Crystal & Space group & System & experiment & Theory & Remark & Result \\
\hline
CdCl$_{2}$ & P$\bar{3}$m1 & - & CdCl2 (R-3m): band gap 6.4 eV (single crystal, near-normal-incidence reflectance) & GGA-PBE & - & computed min. direct gap 3.610 eV \\
SrCu$_{2}$O$_{2}$ & I4$_{1}$/amd & biaxial ε$_{∥}$ = +2%, (110) plane & - & rigid-ion Morse (force field) & doubtful: it relaxed to a cell whose proportions differ from the given one's by over 8% & volume 13.9 Å^3/atom \\
ilmenite-type LiNbO3 & R-3 & - & - & SevenNet-0+D3(BJ) (machine-learned potential) & - & lowest Γ-point phonon frequency excluding acoustic modes (imaginary reported as negative) 154.1 1/cm \\
WVO$_{4}$ & Cmmm & at 8 gigapascals & - & GGA-PBEsol & - & average DOS within approximately ±0.2 eV of the Fermi level 0.545 states/eV per atom \\